Calculated properties

formula	space group	case	observed	theory	remark	atomic volume [A^3/atom]
CsCl-type TiRu	-	+0.8% isotropic strain within the (110) plane	unstrained TiRu (Pm-3m): volume = 14.47 Å³/atom (diffraction)	SevenNet-l3i5 (machine-learned potential)	-	14.8
BaCaTi₂O₆	Pm, #6	-	-	rigid-ion Morse (force field)	doubtful	12.1
K₆IrCrF₁₂	R3̄m, #166	-	-	GGA-PBE	-	17.9
ZrSiC₂	P6₃mc, #186	+3% isotropic strain within the (0001) plane	-	GGA-PBEsol	-	13.7